DFT results

crystal & symmetry & system & functional & calculated bandgap [eV] & observed \\
\hline
spinel Mg$_2$SiO$_4$ & - & - & r2SCAN & 5.96 & Mg2SiO4 (forsterite, Pnma): optical gap 7.5 eV (single crystal, onset of absorption, possibly excitonic, band gap may be higher, optical transmission) \\
Ti2AgN & P63/mmc, No. 194 & - & r2SCAN & 0.00 & - \\
LiCu$_3$SiS$_4$ & Pnma, orthorhombic & - & HSE06 & 2.85 & - \\
portlandite (Ca(OH)$_2$) & - & - & r2SCAN+rVV10 & 4.91 & - \\
KLiS & P4/nmm & - & HSE06 & 4.26 & - \\
NaScB2O5 & P21/c & - & evGW0 & 9.17 & - \\
matlockite-type BaHBr & - & - & HSE06 & 4.10 & - \\
NiInSbO$_6$ & P312, trigonal & - & HSE06 & 2.78 & - \\
LiScBi & P4/nmm, tetragonal & - & HSE06 & 0.00 & - \\
Na$_8$(O$_2$)(PO$_4$)$_2$ & C2/m, monoclinic & - & HSE06 & 4.53 & - \\
LiSiBO$_4$ & R3, rhombohedral & - & DD-r2SCANH & 10.53 & - \\
LiCd$_7$PdRh$_{15}$O$_{32}$ & Cm, monoclinic & - & HSE06 & 1.60 & - \\
CuAuI$_2$ & Cmme, orthorhombic & - & HSE06 & 2.14 & - \\
K$_2$Cu$_3$Se$_3$ & P4/nmm, tetragonal & - & PBE & 0.00 & - \\
AlSbO$_3$ & R-3, rhombohedral & - & HSE06+D3 & 3.68 & - \\
PaCBr & P4/nmm, tetragonal & - & HSE06 & 1.62 & - \\
BaNH & Pnma, orthorhombic & - & HSE06 & 2.48 & - \\
rooseveltite (BiAsO$_4$) & - & - & DD-r2SCANH with spin-orbit coupling & 5.13 & - \\
CaSn(BO$_3$)$_2$ & R-3, rhombohedral & - & DD-r2SCANH with spin-orbit coupling & 7.79 & - \\
WOS$_2$ & P42$_1$2, tetragonal & - & HSE06 & 0.96 & - \\
ThSnSb3 & P4/nmm & - & r2SCAN+rVV10 & 0.00 & - \\
anhydrite (CaSO$_4$) & - & - & HSE06 & 8.09 & - \\
CsLiIr$_4$Si$_3$ & P4/mmm, tetragonal & - & PBE & 0.00 & - \\
GaOCl & P4/nmm, tetragonal & - & HSE06+D3 & 2.43 & - \\
B20-type RhGe & - & - & r2SCAN & 0.00 & band gap 0 eV (metallic, no gap) \\
ThNCl & P4/nmm & - & HSE06 & 3.58 & band gap 3.79 eV (UV-vis diffuse reflectance) \\
Sr$_2$AlH$_4$I$_3$ & P2$_1$, monoclinic & - & HSE06 & 4.81 & - \\
BaGaSnH & P3m1, trigonal & - & HSE06 & 0.90 & - \\
BaLa$_4$Cu$_5$O$_{15}$ & P4/m, tetragonal & - & r2SCAN & 0.00 & - \\
HeNb$_{10}$Ge$_6$ & P-31m, trigonal & spin-unpolarized & r2SCAN & 0.00 & - \\
Pb2MgTeO6 & R-3 & - & HSE06 & 4.06 & - \\
Na$_7$O$_2$Br$_3$ & I4/mmm, tetragonal & - & r2SCAN & 2.61 & - \\